Calculated properties

Formula  Symmetry  Case  Method  Remark  Result  observed
Ru2GeSi  Fm-3m  -  GGA-PBE  without LO-TO splitting  highest-frequency Γ mode without LO–TO splitting 261 cm^-1  -
CoNi3GeSi3  Pm  -  GFN1-xTB (tight binding)  doubtful: it relaxed to a cell whose proportions differ from the given one's by over 8%  bulk modulus K 107 GPa  -
ordered Cd0.5Zn0.5Se  P-4m2  +2% biaxial strain in the (001) plane  GGA-PBEsol  -  me* 0.07 m_0  -
LuInN2  P4/mmm  -  GGA-PBEsol  -  volume 13.0 Å³ per atom  -
Li4AuNiO5  Cmcm  -  PBE+U  -  formation energy per atom -1.54 eV atom⁻¹  -
beta-quartz silicon dioxide  -  +3% biaxial strain in the (10-10) plane, other dimensions held  BKS (force field)  -  elastic strain energy 29.07 meV per atom; average of the two in-plane principal stresses (tension taken as positive) 10.73 GPa  -
WZ indium(III) phosphide  -  +1.5% uniaxial strain along [0001]  GGA-PBEsol  -  volume 25.5 Å³ per atom  unstrained InP (F-43m): volume 25.03 Å³/atom (diffraction)
cerium tritelluride  -  two-dimensional crystal  GGA-PBEsol  -  average nearest-neighbour interatomic distance 3.141 Å; thickness between the outermost atoms 8.972 Å; cell parameter a 4.352 Å; mean bond length between the Ce site and its 9 nearest neighbours 3.230 Å  -
Sr2LaRuO6  R-3  -  LAK  -  hole effective mass mh* harmonically averaged over directions 3.993 m_0; maximum local spin moment 2.122 Bohr magnetons  -
Sc3InAl2N6  Cm  -  SevenNet-l3i5 (machine-learned potential)  without LO-TO splitting  highest-frequency Γ mode without LO–TO splitting 693 cm^-1  -
CdSnO2  P4mm  -  HSE06@PBE  -  calculated VBM–CBM gap 1.12 eV  -
Mg3Al4  C2/m  -1% biaxial strain in the (001) plane  r²SCAN  -  DOS at the Fermi level 0.369 states/eV per atom  -
Li4CoZnIn2  R3m  -  RPBE  -  calculated VBM–CBM gap 0.00 eV  -
Ga3AlN4  P3m1  -2.25% uniaxial strain along [0001], other dimensions held  GGA-PBE  -  min. optical phonon freq. at Γ (imag. as negative) 109.2 cm^-1; one-third of the trace of the high-frequency dielectric tensor 5.432; orientationally averaged refractive index in the long-wavelength limit 2.331; birefringence (ne − no) 0.015  -
Na2Zr2MnF14  C2/m  -  PBE+U  -  magnetic moment 0.16 μ_B/atom  -
Ba2HfSnSe6  P-3m1  -  GGA-PBEsol  -  formation energy per atom -1.28 eV atom⁻¹  -
ordered AlP0.4As0.6  I-4m2  -2% uniaxial strain along [100]  GGA-PBEsol  -  elastic strain energy 3.224 meV per atom; stress along the uniaxial loading direction (positive for tension) -2.337 GPa  -
ordered ZnS0.5Se0.5  P-4m2  +3% biaxial strain in the (001) plane, other dimensions held  GGA-PBE  -  min. optical phonon freq. at Γ (imag. as negative) 83.76 cm^-1  -
RuIrCuAg  P4mm  -  SevenNet-l3i5 (machine-learned potential)  -  C44 70.45 GPa; Poisson's ratio (Voigt–Reuss–Hill average) 0.349; polycrystalline longitudinal elastic wave velocity vl 4.629 km/s; polycrystalline transverse sound velocity 2.227 km/s; ΘD (elastic) 303.6 K  -
Ge2O3H2  R-3  +0.75% shear strain between [11-20] and [1-100]  r2SCAN+D3(BJ)  -  hole effective mass mh* harmonically averaged over directions 2.463 m_0; elastic strain energy 0.029 meV per atom; shear stress component 0.055 GPa  -
Na2ZnSe2  Ibam  on the lattice of Na2ZnS2  HSE06@PBE  -  calculated smallest direct gap 3.045 eV  unstrained Na2ZnSe2 (Ibam): band gap 2.9 eV (powder, diffuse reflectance)
ordered Sn1.5Ge0.5C  P3m1  -  PET-OMAD-S (machine-learned potential)  -  volume 19.4 Å³ per atom  -
trisodium antimonide  P6_3/mmc  on the lattice of Na3As  SevenNet-l3i5 (machine-learned potential)  -  min. optical phonon freq. at Γ (imag. as negative) 41.88 cm^-1  -
AlB2-type vanadium diboride  P6/mmm  at 16 GPa  MS2  -  DOS within ~0.2 eV of EF 0.364 states/eV per atom; mean magnitude of the group velocity on the Fermi surface 5.309 10⁵ m/s  -